Computed values

Within r2SCAN meta-GGA, In$_{2}$PrSn in P4/mmm, tetragonal (remark: 4f levels left out) is found to have a theoretical band gap of 0.00 eV.
Within r2SCAN meta-GGA, Cu$_{6}$P$_{5}$Sr$_{2}$ in I4/mmm, tetragonal is found to have a bulk modulus of 99 GPa.
Within HSE06 hybrid DFT, C$_{2}$Cl$_{9}$Lu$_{5}$ in P$\bar{1}$, triclinic is found to have a theoretical least direct gap of 2.91 eV.
Within r2SCAN meta-GGA, CuGa$_{6}$Pd$_{2}$(0001) surface in P$\bar{3}$m1, trigonal is found to have a surface energy of 0.99 J/m².
B$_{2}$O$_{4}$Pd in I$\bar{4}$2d, tetragonal was studied in r2SCAN meta-GGA, where its volume equals 9.3 Å³ per atom. As measured, B2O4Pd (I-42d) has a volume of 9.24 Å³/atom (diffraction).
Within r2SCAN meta-GGA, double perovskite IrLa$_{2}$MgO$_{6}$ is found to have a bulk modulus of 159 GPa.
Ag$_{3}$BaF$_{6}$ in Cmmm, orthorhombic was studied in r2SCAN meta-GGA (remark: the magnetic order is undecided), where its largest atomic moment equals 0.47 μB, its magnetisation equals 0.06 T and its lead of parallel spins over the best other order equals 1 meV per magnetic atom.
Within r2SCAN meta-GGA, BLiY in Cmcm, orthorhombic is found to have a bulk modulus of 33 GPa.